Calculated properties

HfTiZn (space group I4mm) by r²SCAN -> heat of formation -0.18 eV/atom
HfSnTe₄ (space group No. 36) by HSE06+D3 -> heat of formation -0.60 eV/atom
Pb₃(CN₂)S₂ (space group No. 36) by r2SCAN+rVV10 -> heat of formation -0.29 eV/atom
Pb₆Sn(CO₃)₇ (space group No. 1), nonmagnetic calculation by r²SCAN -> heat of formation -1.46 eV/atom
bismuth monotelluride (space group No. 164) by vdW-DF-cx -> heat of formation -0.18 eV/atom [lab value: formation enthalpy -34 kJ/mol (298 K, EMF of concentration cells)]
Na2SrZnSb2 (space group Pmc21) by r2SCAN+rVV10 -> heat of formation -0.72 eV/atom
CaZn₂As₂ (space group No. 164) by r²SCAN -> heat of formation -0.81 eV/atom
Li₂GeN₂ (space group No. 122) by r2SCAN+rVV10 -> heat of formation -0.61 eV/atom
Ba2Mg2WSb2O12 (space group C2/m) by r²SCAN -> heat of formation -2.45 eV/atom
Rb₂AuNbS₄ (space group No. 11) by r2SCAN+rVV10 -> heat of formation -1.15 eV/atom
Cs₄ZrTe₃Se (space group No. 11) by r2SCAN+rVV10 -> heat of formation -1.38 eV/atom
ScMo₂Zn₅C₂ (space group No. 166) by r2SCAN+rVV10 -> heat of formation -0.12 eV/atom
BaAgO₃ (space group No. 221) by r²SCAN -> heat of formation -1.21 eV/atom
RbCu₃Br₂Cl₂ (space group No. 5) by r2SCAN+rVV10 -> heat of formation -0.86 eV/atom
Li₅NiCuSi₂ (space group No. 156) by PBEsol -> heat of formation -0.29 eV/atom
Na₂Ca₂I₃Br₃ (space group No. 146) by BEEF-vdW -> heat of formation -1.71 eV/atom
Sr₂Pt (space group No. 225) by r2SCAN+rVV10 -> heat of formation -0.68 eV/atom
CaPdAg (space group No. 62) by r²SCAN -> heat of formation -0.48 eV/atom
BaTaO₃ (space group No. 221) by PBEsol -> heat of formation -2.99 eV/atom
LiMn₂Ni₂P₁₂ (space group No. 11) by r²SCAN -> heat of formation -0.38 eV/atom
SrFeP (space group No. 129) by r2SCAN+rVV10 -> heat of formation -0.73 eV/atom
Ca₃SbF₄ (space group No. 123) by r2SCAN+rVV10 -> heat of formation -3.49 eV/atom
AlSbO₃ (space group No. 162) by r2SCAN+D4 -> heat of formation -2.39 eV/atom
Cs₂OsWO₈ (space group No. 121) by r²SCAN -> heat of formation -1.72 eV/atom
BaSr2Bi4I2 (space group I4/mmm) by rev-vdW-DF2 -> heat of formation -1.02 eV/atom
MgZn3Ti2O8 (space group C2/m) by r²SCAN -> heat of formation -2.56 eV/atom
Tl₂SrF₄ (space group No. 139) by HSE06 -> heat of formation -2.75 eV/atom
SrMg₂N₂ (space group No. 194) by r2SCAN+rVV10 -> heat of formation -0.91 eV/atom
Li₅Pt₂P₂ (space group No. 166) by r²SCAN -> heat of formation -0.78 eV/atom
K₆MgO₄ (space group No. 186) by r²SCAN -> heat of formation -1.51 eV/atom
LiV2ReO9 (space group P2) by r²SCAN -> heat of formation -2.15 eV/atom
HgMoO4 (space group I41/a) by r²SCAN -> heat of formation -1.54 eV/atom